r2SCAN+rVV10 predicts that VAt2 (space group P-3m1) has a V/N of 34.9 Å³/atom.
r2SCAN+U predicts that triclinic CuMgP₂O₇ (space group P1̄, #2) has a V/N of 11.2 Å³/atom.
r²SCAN gives monoclinic Co₅Ir₃ (space group C2/c, #15) a V/N of 12.2 Å³/atom.
r2SCAN+rVV10 predicts that monoclinic Sr₃ScBi₃ (space group C2/m, #12) has a V/N of 38.7 Å³/atom.
r2SCAN+rVV10 predicts that monoclinic K₂Pa₂PuTe₆ (space group C2/m, #12) has a V/N of 39.1 Å³/atom.
r²SCAN predicts that tetragonal MnPt₆Au (space group P4/mmm, #123) has a V/N of 15.4 Å³/atom.
r²SCAN predicts that monoclinic La₂FeAl (space group Cm, #8) has a V/N of 27.9 Å³/atom.
r2SCAN+U predicts that orthorhombic MgAlVO₄ (space group Imma, #74) has a V/N of 9.9 Å³/atom.
r²SCAN gives tetragonal La₂Au₃Zn₄Al (space group P4̄m2, #115) a V/N of 20.4 Å³/atom.
r2SCAN+rVV10 gives HgCd4Cl8 (space group C2/m) a V/N of 25.8 Å³/atom.
r²SCAN gives tetragonal CoRh₃Ir₁₂ (space group P4/mmm, #123) a V/N of 13.9 Å³/atom.
r²SCAN gives tetragonal Ti₄RhIn₃ (space group P4/mmm, #123) a V/N of 18.0 Å³/atom.
r²SCAN predicts that VNi5Cu2 (space group I4/mmm) has a V/N of 10.9 Å³/atom.
r2SCAN+rVV10 gives monoclinic Rb₈Pt₃O₈ (space group C2/m, #12) a V/N of 23.4 Å³/atom.
r²SCAN predicts that monoclinic Zr₂Ti₃Ge₄ (space group P2₁/c, #14) has a V/N of 17.1 Å³/atom.
r²SCAN predicts that YZnSn2 (space group P4/nmm) has a V/N of 23.2 Å³/atom.
r²SCAN gives Y5O4(TeO3)2Cl3 (space group C2/m) a V/N of 16.8 Å³/atom.
r²SCAN gives trigonal BaPt(AsO₄)₂ (space group P3̄, #147) a V/N of 14.0 Å³/atom.
r2SCAN+rVV10 gives monoclinic Tl₃Ce₂CrSe₆ (space group C2/m, #12) a V/N of 28.2 Å³/atom.
r²SCAN gives orthorhombic Sr₃Ag₄Sn₄ (space group Immm, #71) a V/N of 27.5 Å³/atom.
r²SCAN gives rhombohedral Zn₂Ti₃O₈ (space group R3̄m, #166) a V/N of 11.1 Å³/atom.
r2SCAN+rVV10 predicts that rhombohedral C₆H₁₂PON₃ (space group R3m, #160) has a V/N of 7.7 Å³/atom. As measured, it has a volume of 7.89 Å³/atom (diffraction).
r²SCAN predicts that NbIrZn (space group Cmcm) has a V/N of 15.7 Å³/atom.
r2SCAN+U gives tetragonal Rb₃VOF₅ (space group I4mm, #107) a V/N of 18.5 Å³/atom.